Simulation summary

compound	symmetry	case	functional	remark	result	measured
H3Mg3N	Pm-3m	Li substitutional on Mg (Li_Mg), sublattice concentration 1/12	DFT-PBE	doubtful	net μ_spin per cell 0.487 μB; maximum local spin moment 0.110 μB	-
Zn2NCl	R3m	sheet, 2 layers	DFT-HSE06	-	calculated E_g (direct) 0.840 eV	bulk Zn2NCl (Pna21): band gap = 3.21 eV
LaRuSi3(100)	I4mm	6.4 Å thin film	PET-OMAD-S (machine-learned potential)	-	surface formation energy 1.23 J/m2	-
AsIn3PSb	Cm	neutral Sb antisite on the As site (Sb_As), 36-atom supercell, referenced to the pure elements	PET-OMat-S (machine-learned potential)	-	formation energy E_f 0.33 eV	-
MgSn3O4	Amm2	sheet, 2 layers	LAK	doubtful	ionization potential (IP) 5.16 eV	-
Ge2Si4W3	C2/m	Ga substitutional on Si (Ga_Si) (next to 1 Ge, 4 Si and 5 W), 12.5% Ga-doped	DFT-PBEsol	-	density of states within about 0.4 eV of the Fermi energy 0.219 states/eV per atom	-
GaN4Sc3(100)	I4/mmm	4.5 Å thin film	DFT-PBE	-	surface formation energy 0.93 J/m2	-
Ni4Pt	C2/m	-	MACE-MPA-0 (machine-learned potential)	-	G_VRH 88.17 GPa; Young's modulus (Voigt–Reuss–Hill average) 232.9 GPa	-
Al4As3Ga4N4P	R3m	-	AM05	doubtful: it includes the strain energy of another functional's geometry	E_mix (ref. GaAlNP and GaAlNAs, both R3m) 3.080 meV/atom	-
AgAlSSe	Cc	-	DFT-PBE	-	electron band mass 0.17 m_e	-
As2CdPb2(100)	Cmc21	9.0 Å thin film	DFT-PBEsol	doubtful: it includes the strain energy of another functional's geometry	surface formation energy 0.54 J/m2	-
MoSe2TaTe2	P-6m2	P substitutional on Se (P_Se), 25% P-doped	DFT-r2SCAN	doubtful: the cells may differ in a second way, such as a distortion that only some of them made, so their differences needn't come from the stated change	density of states within about 0.4 eV of the Fermi energy 0.477 states/eV per atom	-
cubic AlN(110)	F-43m	4.7 Å thin film	DFT-PBE	-	ionization potential (IP) 5.17 eV	AlN (P63mc): ionisation energy = 9.5 eV (air-exposed epitaxial film, unchanged after sputter and anneal, synchrotron ARUPS)
K4P2Zn(11-20)	R-3m	5.7 Å thin film	PBE+D3	doubtful: it includes the strain energy of another functional's geometry	surface formation energy 0.34 J/m2	-
Al3GaSSeTe2	P3m1	-	PET-OMAD-S+D3(BJ) (machine-learned potential)	-	bulk elastic modulus 33 GPa	-
MoPb2(0001)	P6222	7.6 Å thin film	DFT-PBEsol	-	surface formation energy 0.35 J/m2	-
MgO6Sn5	Pmm2	freestanding sheet, 1-layer	PBE+D3(BJ)	-	electron band mass 1.00 m_e	-
BGaN4Sc2	Aem2	-	MACE-MPA-0 (machine-learned potential)	-	enthalpy of formation -1.13 eV per atom	-
Y5Ir3	P4/ncc	La substituting for Y (10-fold site), 1 in 20	DFT-PBE	-	substitution energy E_sub 0.50 eV	-
MoNb2TaW	Amm2	-	PW91	doubtful: it includes the strain energy of another functional's geometry	enthalpy of formation -0.09 eV per atom	-
PtS2Se6Sn3	-	freestanding sheet	PET-OMat-S (machine-learned potential)	-	mixing enthalpy ΔH_mix with respect to Pt2SSe3 and Sn2SSe3 in the same 2D structure -15.69 meV/atom	-
zincblende SZn	-	neutral Zn vacancy (V_Zn), cell size N_atoms = 32	DFT-PBE	doubtful: the moment doesn't fit the electron count, so bands are partly filled on this k-mesh	net μ_spin per cell 0.889 μB; maximum local spin moment 0.086 μB	-
As3Br2ClMn2P2	Cm	-	rev-vdW-DF2	-	average distance d_avg from Cl to the 2 nearest atoms 2.442 angstrom; average distance d_avg from Br to the 2 nearest atoms 2.599 angstrom	-
Al2AsGaP2	Imm2	-	PET-MAD-S 1.6 (machine-learned potential)	-	cell volume per atom 21.2 Å³/atom	-